C4H8N2O2Se [P-1] | r²SCAN+D3(BJ) | mean atomic volume 9.6 Å^3/atom
hexagonal CsMnBr₃ (cesium manganese tribromide) [P6₃/mmc], -1% (0001) biaxial strain | HISS (remark: not the ground state; doubtful) | hole effective mass (harmonic mean over directions) 0.907 m_e
hexagonal Pt₃CaSi₂ [P6/mmm], with the lattice vectors of CaNi₃Si₂ | rMS-RPBEl | DOS within ~0.2 eV of EF 0.333 states/eV per atom
tetragonal AlPd₂Mn₂Ti₂Ge [P4̄m2] | PBEsol+DMFT | theoretical band gap Eg 0.00 eV
Mg2Al [P21/m] | SevenNet-l3i5 (machine-learned potential) | formation enthalpy 0.01 eV/atom
Nb5Si3 [I4/mcm], -1.2% biaxial strain in the (110) plane | DFT-PBEsol | DOS within ~0.4 eV of EF 0.425 states/eV per atom | total energy per atom referenced to zero strain 5.934 meV atom⁻¹ | average in-plane normal stress (+ tensile, − compressive) -5.121 GPa
tetragonal SnAgPd₂ [P4/mmm], with the lattice vectors of Pd₂CuSn | PET-OMat-S (machine-learned potential) | C44 83.00 GPa | VRH Poisson's ratio 0.363 | longitudinal sound velocity vl (polycrystalline) 4.787 km s⁻¹ | vt (polycrystal) 2.217 km s⁻¹ | Debye temperature ΘD from the average sound velocity 296.4 K
SnZnSSe [P3m1] | LAK (remark: doubtful: it includes the strain energy of another functional's geometry) | formation enthalpy -0.59 eV/atom
orthorhombic TaGe₂ (tantalum digermanide) [Pnma], with the lattice vectors of MoGe₂ | DFT-r2SCAN | K0 210 GPa
ilmenite nickel(II) titanate | DFT-r2SCAN (remark: not the ground state) | magnetic moment per atom 0.40 μB per atom; vs lab value: saturation moment per atom 0.446 μB (in a saturating field, 1.5 K, pulsed-field magnetisation)
hexagonal AlTa₅C₂ [P6̄m2] | PET-OMAD-S (machine-learned potential) | mean atomic volume 14.5 Å^3/atom
TaMnSe5 [P21/m], -0.75% uniaxial strain along [010] | EV93 (remark: not the ground state) | theoretical band gap Eg 0.00 eV